Compound  Space group  Case  Theory  Remark  Result  experimental value
In₇AlP₂As₆  Pm  -  PBEsol+D3(BJ)  -  calculated ε(lowest unoccupied) − ε(highest occupied) 0.000 eV  -
HfSn₂S₆  C2/m  -  PBE+D3(BJ)  -  volume 22.4 Å³/atom  -
InAlO₃  P6₃/mmc  neutral native Al interstitial, 30-atom cell, from the pure elements  GGA-PBEsol  doubtful  energy of formation 3.79 eV  -
Hf3ZrN4  Imm2  -  GGA-PBE  -  volume 11.8 Å³/atom  -
Sn₃Ge₅S₃Se₅  Pm  nanosheet, 1 layer  rev-vdW-DF2  -  ΔHf -0.30 eV atom⁻¹  -
FeRu  P4/mmm  -  GGA-PBEsol  -  density of electronic states g(E) within roughly 0.4 eV on either side of the Fermi level 1.374 states/eV per atom; shear modulus (VRH average) 183.8 GPa; E_Hill 464.5 GPa; ν (Hill average) 0.263; aggregate compressional wave velocity VP 7.171 km s⁻¹; speed of sound (shear waves, polycrystal) 4.064 km s⁻¹  -
MgZn3Sn2Si2O12  R3  -  rigid-ion Morse (force field)  -  bulk elastic modulus 157 GPa  -
CeZrO2S2  R3m  -  SevenNet-l3i5+D3(BJ) (machine-learned potential)  without LO-TO splitting  top zone-centre optical mode 509 cm-1  -
(110)-oriented rock-salt potassium fluoride surface  -  5.6 Å film  GGA-PBEsol  -  ionization potential 5.48 eV  KF (Fm-3m): ionisation energy 10.44 eV (photoelectric threshold)
(11-20)-oriented bismuth arsenide surface  R3m  4.2 Å film  PET-OMat-S (machine-learned potential)  -  E_surf 0.24 J m-2  -
(010)-oriented NbMn surface  Cmmm  6.8 Å film  GGA-PBE  -  calculated electronic band gap 0.00 eV  -
ordered Si₂.₅Ge₀.₅N₄  I-4  -  WC  doubtful: it includes the strain energy of another functional's geometry  ΔHf -0.91 eV atom⁻¹  -
hexagonal lanthanum(III) oxide  -  O-site P (6-fold site), under +1.5% of biaxial strain in the (0001) plane, 1 in 18  PBE+D3(BJ)  -  net magnetic moment of the simulation cell (spin only) 1 Bohr magnetons; maximum site-projected spin moment 0.313 Bohr magnetons  -
(010)-oriented GeSn₂N₄ surface  P2₁/m  5.0 Å film  RPBE  doubtful: it includes the strain energy of another functional's geometry  E_surf 1.29 J m-2  -
WSeTe  Pnma  nanosheet, 1 layer  DFT-LDA  -  calculated electronic band gap 1.38 eV  -
(010)-oriented Ge₇C surface  Cm  3.8 Å film  PBE+D3  doubtful: it includes the strain energy of another functional's geometry  E_surf 0.75 J m-2  -
ordered Sb₂S₁.₅Se₁.₅  P2/m  nanosheet, 1 layer  PBE+D3(BJ)  -  calculated smallest direct gap 0.828 eV  Sb2S1.5Se1.5 (alloy, Pnma): band gap 1.33 eV (nanostructure, optical absorption)
TiNbS4  Cmmm  -  AM05  -  density of electronic states g(E) within roughly 0.4 eV on either side of the Fermi level 0.452 states/eV per atom  -
(010)-oriented Ta₄VC₅ surface  Immm  8.8 Å film  GGA-PBE  -  density of electronic states g(E) within roughly 0.2 eV on either side of the Fermi level 0.378 states/eV per atom  -
(11-20)-oriented AlZr surface  P-6m2  9.2 Å film  vdW-DF  -  WF 2.76 eV  -
NbSeSBr₂  C2/m  nanosheet, 2 layers  PBE+D3(BJ)  -  ionization potential 5.41 eV  -
ordered PbTe₀.₅Se₀.₅  P4/mmm  -  GGA-PBE  -  calculated electronic band gap 0.24 eV  PbTe0.5Se0.5 (alloy, Fm-3m): band gap 0.3 eV (300 K, optical gap)
CuAu-ordered GaAs₀.₅P₀.₅  -  -  GFN1-xTB (tight binding)  -  shear modulus (VRH average) 33.56 GPa; E_Hill 85.45 GPa; E_mix (ref. GaP and GaAs, both F-43m) -20.53 meV per atom; ν (Hill average) 0.273; aggregate compressional wave velocity VP 4.946 km s⁻¹; speed of sound (shear waves, polycrystal) 2.764 km s⁻¹  -
CuPt-ordered InAlP2  R3m  neutral In vacancy, 28-atom cell  GGA-PBE  doubtful: the moment doesn't fit the electron count, so bands are partly filled on this k-mesh  calculated maximum gap around the Fermi energy 1.189 eV; calculated ε(lowest unoccupied) − ε(highest occupied) 0.000 eV  Al0.5In0.5P (alloy, F-43m): smallest direct gap 2.69 eV (film, 5 K)